DFT results

Formula & Space group & System & Theory & Remark & Result & experiment \\
\hline
VMo2AlC2 & P6_3/mmc, #194 & - & SevenNet-0 (machine-learned potential) & - & formation energy -0.4 eV/atom & - \\
Ti3Te & Pm-3m, #221 & - & PET-OMAD-S (machine-learned potential) & - & energy relative to the Pm-3n structure 109.9 meV/atom & - \\
Zr3S4Te2 & P3m1 & -1% biaxial strain in the (0001) plane & rVV10 & - & volume 25 Å³/atom & - \\
K2NaLuF6 & I4/m, #87 & - & hybrid DFT (HSE06) & - & lattice constant a 6.109 Å; lattice constant c 8.830 Å; density 3.932 g/cm³; mean distance to the nearest neighbour 2.271 Å; mean distance from K to its 8 nearest neighbours 2.904 Å & - \\
TaNi3 & Fmmm, #69 & - & DFT (PBEsol) & - & density of states within about 0.4 eV of the Fermi level 0.440 states/eV per atom; shear modulus (Hill average) 105.8 GPa; Young's modulus (Hill average) 277.6 GPa; Poisson's ratio (Hill average) 0.311; longitudinal speed of sound in a polycrystal 5.569 km/s; transverse speed of sound in a polycrystal 2.915 km/s & - \\
wolframite InTaO4 & P2/c & - & hybrid DFT (HSE06) & - & theoretical smallest direct gap 5.506 eV & - \\
trigonal Se & - & external pressure of 4 GPa & HSE12 & - & theoretical smallest direct gap 1.273 eV & Se (P3221) at ambient pressure: smallest direct gap 1.95 eV (at an unstated temperature) \\
VTaCSe2 & P3m1 & +0.75% biaxial strain in the (11-20) plane & vdW-DF-C09 & - & volume 16 Å³/atom & - \\
TaRu5Si4 & P4/mmm, #123 & under biaxial strain of +0.75% in the (110) plane & DFT (PBEsol) & - & lowest optical phonon at the zone centre (negative if imaginary) 36.65 cm⁻¹ & - \\
Rb3SbF6 & R3, #146 & - & DD-r²SCANH & - & theoretical band gap 8.5 eV & - \\
BaZnGaSi2 & I-4m2 & - & DFT (PBEsol) & - & density of states within about 0.2 eV of the Fermi level 0.219 states/eV per atom; shear modulus (Hill average) 40.00 GPa; Young's modulus (Hill average) 99.90 GPa; elastic constant C11 97.41 GPa; elastic constant C12 57.99 GPa; elastic constant C13 41.53 GPa & - \\
V10InGa & C2/m & - & PET-OMAD-S (machine-learned potential) & - & lowest optical phonon at the zone centre (negative if imaginary) 75.15 cm⁻¹ & - \\
Ca5Pd & P-62m, #189 & - & hybrid DFT (HSE06) & - & volume 35 Å³/atom & - \\
Sr4Ti3O10 & I4/mmm, #139 & under biaxial strain of -0.8% in the (110) plane & DFT (r2SCAN) & - & theoretical band gap 2.3 eV & Sr4Ti3O10 (I4/mmm): band gap 3.39 eV (film, 49.3 nm, in the basal plane, ellipsometry and reflectivity) \\
Heusler HfPd2Sn & Fm-3m & +1.6% biaxial strain in the (001) plane & DFT (LDA) & - & volume 17 Å³/atom & - \\
Zn4S2SeTe & Amm2, #38 & - & DFT (r2SCAN) & - & volume 22 Å³/atom & - \\
InSnSb & P3m1, #156 & - & DFT (r2SCAN) & - & elastic constant C13 28.07 GPa; elastic constant C33 56.58 GPa; elastic constant C44 28.45 GPa; Poisson's ratio (Hill average) 0.240; longitudinal speed of sound in a polycrystal 3.227 km/s; transverse speed of sound in a polycrystal 1.887 km/s & - \\
CSe2 & Cmce, #64 & external pressure of 3 GPa & rVV10 & - & volume 23 Å³/atom & - \\
SrGeBr6 & Fm-3m, #225 & - & DFT (PBEsol) & doubtful: the gap is so narrow that the bands may be inverted & hole mass (harmonic mean over directions) 1.545 m_e & - \\
Na2MgCdAs2 & P-4m2 & - & DFT (r2SCAN) & - & hole mass (harmonic mean over directions) 0.219 m_e & - \\
InGa2Se2 & Cm & on the lattice of InGa2Te2 & PET-OMat-S (machine-learned potential) & - & lowest optical phonon at the zone centre (negative if imaginary) 13.59 cm⁻¹ & - \\
BaCaAg2As2 & P-3m1, #164 & under biaxial strain of +2% in the (11-20) plane & optB88-vdW & doubtful: differences from other cells or methods may come from unequal k-meshes, smearings or other settings & lowest optical phonon at the zone centre (negative if imaginary) 28.98 cm⁻¹ & - \\
Be4ZnS5 & R3m, #160 & - & DFT (r2SCAN) & without LO-TO splitting & highest zone-center phonon 652 cm-1 & - \\
Ca4AuGa & P4/mmm, #123 & with the lattice vectors of Sr4AuGa & DFT (r2SCAN) & - & resistivity times mean free path, ρλ (along c) 33.37 10⁻¹⁶ Ω m² & - \\
rhombohedral KNbO3 & R3m, #160 & - & RS-DDH & - & theoretical smallest direct gap 4.869 eV & - \\
TiFeNiAl & F-43m, #216 & - & DFT (PBEsol) & without LO-TO splitting & highest zone-center phonon 345 cm-1 & - \\
As2GaN3 & P3m1, #156 & - & r²SCAN-L & - & theoretical smallest direct gap 0.413 eV & - \\
wurtzite AlSb & - & - & DD-PBE0 & - & theoretical band gap 1.4 eV & AlSb (zincblende, F-43m): band gap 1.58 eV (300 K) \\
Hf3TaN & Pm-3m, #221 & - & MACE-MPA-0 (machine-learned potential) & without LO-TO splitting & highest zone-center phonon 482 cm-1 & - \\
Zr2NbIr2 & Immm & - & hybrid DFT (HSE06) & without LO-TO splitting & highest zone-center phonon 238 cm-1 & - \\
Cu2ZnGeTe4 & I-4, #82 & - & PET-OMAD-S (machine-learned potential) & - & formation energy -0.1 eV/atom & - \\
MgCdHgSeTe2 & P1, #1 & - & DFT (PBEsol) & doubtful: it relaxed to a cell whose proportions differ from the given one's by over 8% & highest zone-centre vibration of the computed cell 267.4 cm⁻¹; energy of mixing from Cd2HgSeTe2 and Mg2HgSeTe2 in the Cm structure -7.143 meV/atom & - \\